First-principles data

CsCl-type lead(II) selenide by PBEsol => volume per atom 25.3 Å³ per atom [measured: PbSe (Fm-3m): volume 28.71 Å³/atom (diffraction)]